Calculations on 3R-WS₂ (space group R3m, #160) with PET-OMAD-S (machine-learned potential) (remark: doubtful: it includes the strain energy of another functional's geometry) yield an energy of formation of -0.91 eV per atom. In the lab, WS2 (C7, P63/mmc) shows a formation enthalpy of -259.4 kJ/mol (298.15 K).
With DFT (PBE), we obtain for TiTaAl₂ (space group P4/mmm, #123) a density of states within about 0.2 eV of the Fermi level of 0.624 states/eV per atom and a mean Fermi velocity of 4.729 10⁵ m/s.
With DFT (PBE), we obtain for InScO3 (space group P63/mmc) a shear modulus (Hill average) of 58.43 GPa, a Young's modulus (Hill average) of 155.3 GPa, an elastic constant C11 of 246.0 GPa, an elastic constant C12 of 156.9 GPa and an elastic constant C13 of 83.97 GPa.
With PET-OMat-S (machine-learned potential), we obtain for ordered Mg₀.₅Cd₀.₅Te (space group P4̄m2, #115) (-2.4% uniaxial deformation along [001]) (remark: without LO-TO splitting) a top optical phonon of 244 cm⁻¹.
With DFT (PBE), we obtain for VOSe (space group Cmmm, #65) a net moment of 0.34 μB per atom.
Calculations on BaCu₃Ru₄O₁₂ (space group Im3̄, #204) with DFT (PBEsol) yield a density of states within about 0.4 eV of the Fermi level of 0.820 states/eV per atom and a largest spin moment on one atom of 0.000 μB.
Calculations on ordered Hf₀.₂₅Zr₀.₇₅O₂ (space group Amm2, #38) (under biaxial strain of -1% in the (001) plane) with DFT (PBE) yield a calculated smallest direct gap of 4.304 eV.
Calculations on AgCo7O8 (space group R-3m) with PBE+U yield a calculated band gap of 1.75 eV.
With HSE06@PBE, we obtain for CdZnTe2 (space group R3m) a calculated band gap of 1.52 eV.
Calculations on AlSb (under biaxial strain of -4.5% in the (001) plane) with DFT-LDA yield a lowest optical phonon at the zone centre (negative if imaginary) of 326.6 cm⁻¹, a mean electronic relative permittivity of 11.75 and a long-wavelength refractive index (mean over directions) of 3.428. In the lab, unstrained AlSb (F-43m) shows a refractive index of 3.4 (approximate). In the lab, unstrained AlSb (cubic, F-43m) shows an electronic permittivity of 10.24.
With GFN1-xTB (tight binding), we obtain for CuCl₂ (space group P2₁/c, #14) (remark: doubtful: it relaxed to a cell whose proportions differ from the given one's by over 8%) a density of states within about 0.2 eV of the Fermi level of 1.071 states/eV per atom.
With DFT (PBEsol), we obtain for Al₄N₃P (space group P6̄m2, #187) (remark: doubtful: the gap is so narrow that the bands may be inverted) a mean electron mass of 0.07 electron masses.
With r2SCAN meta-GGA, we obtain for CoPtNi₂Si₄ (space group Pm, #6) (under biaxial strain of +2% in the (001) plane) a volume of 12.9 Å³ per atom.
Calculations on V₃Sb₂ (space group R3̄m, #166) with r2SCAN+rVV10 yield an energy of formation of -0.21 eV per atom.
With PBEsol+U, we obtain for VNbO4 (space group Cmmm) (remark: doubtful: the cell isn't fully relaxed) a net moment of 0.33 μB per atom.
Calculations on ordered Ge₀.₇₅Si₀.₂₅O₂ (space group R3̄, #148) with GW (G0W0@PBEsol) yield a calculated band gap of 3.38 eV.
With DFT (PBEsol), we obtain for ordered Hf₀.₂₅Ti₀.₇₅O₂ (space group Pm, #6) (+2% biaxial (001) strain at constant perpendicular cell length) a hole mass (harmonic mean over directions) of 2.304 m_e, an energy relative to the unstrained cell of 6.803 meV/atom and a mean in-plane stress, positive in tension of 3.845 GPa.
With DFT-LDA, we obtain for ordered Ta₁.₅Nb₁.₅C₂ (space group P3m1, #156) a density of states within about 0.4 eV of the Fermi level of 0.353 states/eV per atom.
With DFT (PBEsol), we obtain for perovskite EuTiO₃ (space group Pm3̄m, #221) (under biaxial strain of +1.5% in the (001) plane) a volume of 11.9 Å³ per atom. When unstrained EuTiO3 (Pm-3m) is measured, the volume is 11.91 Å³/atom (diffraction).
With DFT (PBE), we obtain for Ga₂AsBi (space group R3m, #160) (remark: doubtful) a Drude plasma energy (mean over directions) of 1.559 eV and a Drude plasma energy (in the basal plane) of 1.740 eV.
With DFT-LDA, we obtain for FePS3 (space group C2/m) (+2.25% biaxial strain in the (001) plane) a calculated band gap of 0.00 eV.
With MACE-MPA-0+D3(BJ) (machine-learned potential), we obtain for CaZn2P2 (space group P-3m1) (+1.5% biaxial strain in the (10-10) plane) a volume of 19.0 Å³ per atom. In experiments on unstrained CaZn2P2 (P-3m1), the volume is 19.31 Å³/atom (diffraction).
With MACE-MPA-0 (machine-learned potential), we obtain for KLa₂TaO₆ (space group P2₁/c, #14) (remark: doubtful) a volume of 16.6 Å³ per atom.
Calculations on BaCaFeH₆ (space group F4̄3m, #216) with DFT (PBEsol) (remark: doubtful) yield a hole mass (harmonic mean over directions) of 6.715 m_e.